Calculated properties

crystal  symmetry  case  method  remark  result  measured
WZ AlAs  -  (11$\bar{2}$0) face, film thickness 6.0 Å  rSCAN  -  ionization energy 5.78 eV  AlAs (F-43m): ionisation energy = 6 eV
GaSe  Cm  -  HSE06+D3(BJ)  -  volume per atom 23.6 Å^3/atom  GaSe (P63/mmc): volume = 24.24 Å³/atom (diffraction)
tetragonal HfZr$_2$Ga$_2$  P4/mbm  -  DFT-LDA  doubtful: it includes the strain energy of another functional's geometry  formation energy per atom -0.56 eV per atom  -
cubic InGa$_6$AlN$_8$  F$\bar{4}$3m  neutral gallium vacancy (VGa), 32-atom host supercell  RS-DDH  doubtful: the moment doesn't fit the electron count, so bands are partly filled on this k-mesh  calculated largest spacing between adjacent energy levels near the Fermi level 0.949 eV; calculated energy gap between occupied and unoccupied states 0.000 eV; net spin magnetic moment per cell 0.500 μB; max. atomic spin moment m$_s$ 0.447 μB  -
hexagonal YScCSe  P6$_3$mc  (11$\bar{2}$0) face, film thickness 3.6 Å  DFT (PBEsol)  -  surface energy σ 1.08 J/m2  -
Zn2CdHgAs8  C222  -  r2SCAN meta-GGA  -  formation energy per atom -0.10 eV per atom  -
tetragonal Y$_2$ScAu$_2$  P4/mbm  neutral scandium vacancy (VSc), 30-atom cell, chemical potentials of the pure elements  HSE06 hybrid DFT  doubtful: it includes the strain energy of another functional's geometry  energy of formation 1.12 eV  -
Sr2Sn2Bi  Cmmm  -  HSE06 hybrid DFT  -  calculated band-gap energy 0.00 eV  -